First-principles data

According to DFT-PBEsol, neutral V_{O} (next to 2 Ti and 1 Zr) in ZrTiO4 (space group I-4m2) (30-atom supercell at -1% (001) epitaxial strain) (remark: doubtful: the moment doesn't fit the electron count, so bands are partly filled on this k-mesh) has a calculated largest energy gap near the Fermi level of 2.927 eV and a calculated gap between the highest occupied and lowest unoccupied levels of 0.000 eV. In experiments on undoped ZrTiO4 (alloy, Pbcn), the band gap is 3.65 eV (diffuse reflectance at room temperature).

At the DFT (r2SCAN) level, the (100) surface of TiAl (space group P4/nmm) (7.0 Å film) shows a mean distance to the closest neighbouring atom of 2.720 Å, a slab thickness between the outermost nuclei of 5.572 Å and a minimum nearest-neighbour distance of 2.621 Å.

According to PET-OMat-S (machine-learned potential), HfTa2C3 (space group Cmcm) has a shear modulus (VRH average) of 188.9 GPa and a Hill-averaged Young's modulus of 464.0 GPa.

According to HSE06@PBE, the (11-20) Zn2SSe surface (space group R3m) (3.9 Å slab) has an E_vac − E_CBM of 3.11 eV.

According to DFT-PBEsol, the (010) beta-Ag2Te surface (space group P2_1/c) (4.4 Å slab) has a VBM depth below vacuum of 4.24 eV.

According to PBE+D3(BJ), a 2D form of SiS2 (space group P4_2/nmc) (layer count 1) has a directionally averaged hole effective mass (harmonic mean) of 0.616 m0.

According to WC, a 2D form of ZnSiTe3 (space group R3m) (layer count 2) (remark: doubtful) has a work function of 4.65 eV.

At the MS2 level, a 2D form of SnGeTe2Se2 shows a calculated electronic band gap of 0.00 eV.

At the DFT-PBE level, the (11-20) CdHgSeTe surface (space group R3m) (8.9 Å slab) shows a VBM depth below vacuum of 5.24 eV.

According to PBE+D4, the (11-20) CuSi2P3 surface (space group P3m1) (5.6 Å slab) has a work function of 5.26 eV.

According to DFT-PBEsol, the (001) bcc Fe surface (space group Im-3m) (18.5 Å slab) has a net magnetization of 2.34 μ_B/atom.

At the DFT (r2SCAN) level, neutral V_{Li} (site 1 of 2) in Li2ZrTeO6 (space group R3) (cell size N_atoms = 40) shows a mean outward relaxation of the nearest neighbours around the defect of 0.122 Å and a max. displacement of host atoms of 0.129 Å.

According to HSE06@PBE, the (010) AlGa5P6 surface (space group Cm) (11.7 Å slab) has an E_vac − E_CBM of 4.00 eV.

According to DFT-PBE, Ge_{N} (next to 3 Al and 1 Sc) in ScAlN2 (space group P3m1) (on 1 of 18 sublattice sites) has a net spin magnetic moment per cell of 1 Bohr magnetons and a maximum atom-resolved spin moment of 0.183 Bohr magnetons.

According to HSE06@PBE, the (100) surface of Ga2AlAs2Sb (space group Pmn21) (8.2 Å film) has a VBM depth below vacuum of 5.26 eV.

According to PBE+D4, a 2D form of ZnSiCS (space group R3m) (layer count 1) has a near-Fermi-level density of states (DOS, window half-width ≈ 0.2 eV) of 0.263 states/eV per atom.

At the DFT-PBE level, GaInO3 (space group R-3) shows a maximum zone-centre phonon frequency ω_max of the modelled cell of 608.6 1/cm.

According to MACE-MPA-0 (machine-learned potential), a neutral Ge-on-Se antisite (site 1 of 3) in La3CuGeSe7 (space group P63) (24-atom cell, from the pure elements) has a defect formation enthalpy ΔH_f of 2.52 eV.

At the r2SCAN+rVV10 level, the (100) LaMnAs surface (space group P4/nmm) (6.0 Å slab) shows a net magnetization of 0.65 μ_B/atom.

According to PW91, CoAg2Cu (space group C2/m) (remark: doubtful: it includes the strain energy of another functional's geometry) has an E_form of 0.39 eV per atom.

At the MACE-MPA-0+D3(BJ) (machine-learned potential) level, In2Ga2TeS3 (space group R3m) shows an E_form of -0.52 eV per atom.

According to DFT (r2SCAN), neutral V_{Au} in maldonite (Au2Bi) (cell size N_atoms = 24) has a mean outward relaxation of the nearest neighbours around the defect of -0.081 Å and a max. displacement of host atoms of 0.221 Å.

According to WC, ZnCdIn4O8 (space group F-43m) (remark: doubtful) has a directionally averaged hole effective mass (harmonic mean) of 1.677 m0.

According to DFT-PBE, a 2D form of Hf2Zr2Te4Se3S has a work function of 5.03 eV.

According to DFT (r2SCAN), the (11-20) ZrWN2 surface (space group P-6m2) (7.3 Å slab) has a near-Fermi-level density of states (DOS, window half-width ≈ 0.2 eV) of 0.290 states/eV per atom.

At the HSE06@PBE level, a 2D form of SnO2 (space group P6_3mc) (layer count 3) (remark: doubtful) shows a VBM depth below vacuum of 9.60 eV. Experiment gives SnO2 (P42/mnm) an ionisation energy of 8.6 eV.

According to r2SCAN+SOC, the (0001) Cu3Sn surface (space group P6_3/mmc) (6.3 Å slab) (remark: doubtful: the k-mesh, or the interpolation on it, may be too coarse) has a work function of 4.68 eV.

According to MACE-MPA-0 (machine-learned potential), the (100) TiGeSi surface (space group Fdd2) (6.2 Å slab) has a specific surface energy of 1.70 J/m2.

At the PET-OMat-S (machine-learned potential) level, Al5In3N4P4 (space group Cm) shows an E_form of -0.46 eV per atom.

According to DFT-PBE, the (100) surface of Ni2GeSi (space group Pmn21) (10.2 Å film) has a specific surface energy of 1.57 J/m2.

According to DFT (r2SCAN), GaN (space group R-3m) has a maximum zone-centre phonon frequency ω_max of the modelled cell of 841.5 1/cm.

At the DFT-PBEsol level, Cs2ClBr (space group R-3m) shows an average high-frequency dielectric constant of 2.470.